Simulation summary

PET-OMAD-S (machine-learned potential) run on rhombohedral Cd5SSe2Te2 in No. 160 (remark: without LO-TO splitting) finished: highest optical phonon frequency at Γ = 270 cm⁻¹
SevenNet-l3i5 (machine-learned potential) run on rhombohedral ordered Ge0.2Si0.8C in No. 160 (remark: without LO-TO splitting) finished: highest optical phonon frequency at Γ = 1264 cm⁻¹
PET-MAD-S 1.6+D3(BJ) (machine-learned potential) run on PtS-type OPt (remark: without LO-TO splitting) finished: highest optical phonon frequency at Γ = 691 cm⁻¹; vs observed: highest zone-centre phonon 657 cm⁻¹ (B1g, highest of Raman-active modes only, Raman scattering)
rigid-ion Morse (force field) run on monoclinic ordered Sn0.25Si0.75O2 in No. 5 (remark: without LO-TO splitting) finished: highest optical phonon frequency at Γ = 1057 cm⁻¹
SevenNet-0 (machine-learned potential) run on tetragonal F4KTl in No. 140 (remark: without LO-TO splitting) finished: highest optical phonon frequency at Γ = 409 cm⁻¹
PET-MAD-S 1.6 (machine-learned potential) run on GaS, sheet (remark: without LO-TO splitting) finished: highest optical phonon frequency at Γ = 367 cm⁻¹
PBE+D3(BJ) run on hexagonal TeZn in No. 180 (remark: without LO-TO splitting) finished: highest optical phonon frequency at Γ = 206 cm⁻¹; vs observed: TeZn (zinc blende, F-43m): highest zone-centre phonon 177 cm⁻¹ (single crystal, 300 K, off-resonance Raman)
PBE run on trigonal ordered Ge0.75Sn0.25 in No. 164, +1.6% biaxial strain parallel to (0001) (remark: without LO-TO splitting) finished: highest optical phonon frequency at Γ = 259 cm⁻¹
PET-MAD-S 1.6 (machine-learned potential) run on NaYF4 in R-3m (remark: without LO-TO splitting) finished: highest optical phonon frequency at Γ = 457 cm⁻¹
SevenNet-l3i5 (machine-learned potential) run on BaAl2ZrO6 in P4/mmm (remark: without LO-TO splitting) finished: highest optical phonon frequency at Γ = 902 cm⁻¹
WC run on gamma-HTi in No. 131 (remark: without LO-TO splitting) finished: highest optical phonon frequency at Γ = 1463 cm⁻¹
RPBE run on zincblende ClCu in No. 216, [001] axis strained uniaxially by -1% (remark: without LO-TO splitting) finished: highest optical phonon frequency at Γ = 106 cm⁻¹; vs observed: unstrained ClCu (F-43m): highest zone-centre phonon 173 cm⁻¹ (single crystal, 80 K, Raman)
MACE-MPA-0 (machine-learned potential) run on BiRu2AsO6 in R3 (remark: doubtful: it relaxed to a cell whose proportions differ from the given one's by over 8%; without LO-TO splitting) finished: highest optical phonon frequency at Γ = 519 cm⁻¹
SCAN run on cubic RuSi2 in No. 225 (remark: without LO-TO splitting) finished: highest optical phonon frequency at Γ = 281 cm⁻¹
r²SCAN run on GaAlP2 in P3m1, -3% uniaxial strain along [11-20] (remark: without LO-TO splitting) finished: highest optical phonon frequency at Γ = 451 cm⁻¹
PET-OMat-S (machine-learned potential) run on orthorhombic GeSi5 in No. 44, at p = 4 GPa (remark: without LO-TO splitting) finished: highest optical phonon frequency at Γ = 519 cm⁻¹
PBE run on tetragonal CdMgTe4Zn2 in No. 115 (remark: without LO-TO splitting) finished: highest optical phonon frequency at Γ = 272 cm⁻¹
PET-OMat-S (machine-learned potential) run on hexagonal MgSe4Y2 in No. 187 (remark: without LO-TO splitting) finished: highest optical phonon frequency at Γ = 288 cm⁻¹
SevenNet-l3i5+D3(BJ) (machine-learned potential) run on monoclinic HfSSe in No. 11, [001] axis strained uniaxially by -1.6% (remark: without LO-TO splitting) finished: highest optical phonon frequency at Γ = 316 cm⁻¹
MACE-MPA-0 (machine-learned potential) run on tetragonal HfNbO8Zr2 in No. 121 (remark: without LO-TO splitting) finished: highest optical phonon frequency at Γ = 656 cm⁻¹
MACE-MPA-0 (machine-learned potential) run on Ba3ZrHf2O9 in P4/mmm (remark: without LO-TO splitting) finished: highest optical phonon frequency at Γ = 736 cm⁻¹
GFN1-xTB (tight binding) run on hexagonal ordered W0.5Mo0.5S2 in No. 187, [11-20] axis strained uniaxially by +1% (remark: doubtful: it relaxed to a cell whose proportions differ from the given one's by over 8%; without LO-TO splitting) finished: highest optical phonon frequency at Γ = 442 cm⁻¹
PET-OMat-S (machine-learned potential) run on ordered W0.5Mo0.5Se2, 2D form, uniaxially strained by +0.8% along a shortest lattice vector (remark: without LO-TO splitting) finished: highest optical phonon frequency at Γ = 331 cm⁻¹
PET-OMat-S (machine-learned potential) run on monoclinic Si4V3Zr in No. 6 (remark: without LO-TO splitting) finished: highest optical phonon frequency at Γ = 457 cm⁻¹
Stillinger-Weber (force field) run on orthorhombic ordered HgSe0.2Te0.8 in No. 44 (remark: without LO-TO splitting) finished: highest optical phonon frequency at Γ = 202 cm⁻¹
PBE run on antifluorite Li2S in Fm-3m (remark: without LO-TO splitting) finished: highest optical phonon frequency at Γ = 374 cm⁻¹; vs observed: highest zone-centre phonon 373 cm⁻¹ (powder, Raman spectroscopy)
PBEsol run on hexagonal Cs3CuS in No. 194 (remark: without LO-TO splitting) finished: highest optical phonon frequency at Γ = 222 cm⁻¹
PBEsol run on hexagonal ordered Mg0.5Zn0.5O in No. 187, +1.6% strain along [0001], no Poisson relaxation (remark: without LO-TO splitting) finished: highest optical phonon frequency at Γ = 507 cm⁻¹
PBEsol run on orthorhombic ordered Ta0.5Nb0.5P in No. 44, [010] axis strained uniaxially by -1% (remark: without LO-TO splitting) finished: highest optical phonon frequency at Γ = 401 cm⁻¹
SevenNet-l3i5 (machine-learned potential) run on rhombohedral AlInPSb in No. 160, -1% biaxial strain parallel to (0001) (remark: without LO-TO splitting) finished: highest optical phonon frequency at Γ = 420 cm⁻¹
MACE-MPA-0 (machine-learned potential) run on sudburyite (PdSb), (10-10) in-plane biaxial strain of +4.5%, no out-of-plane cell relaxation (remark: without LO-TO splitting) finished: highest optical phonon frequency at Γ = 133 cm⁻¹
PBEsol run on Li2ClBr in P3m1 (remark: without LO-TO splitting) finished: highest optical phonon frequency at Γ = 373 cm⁻¹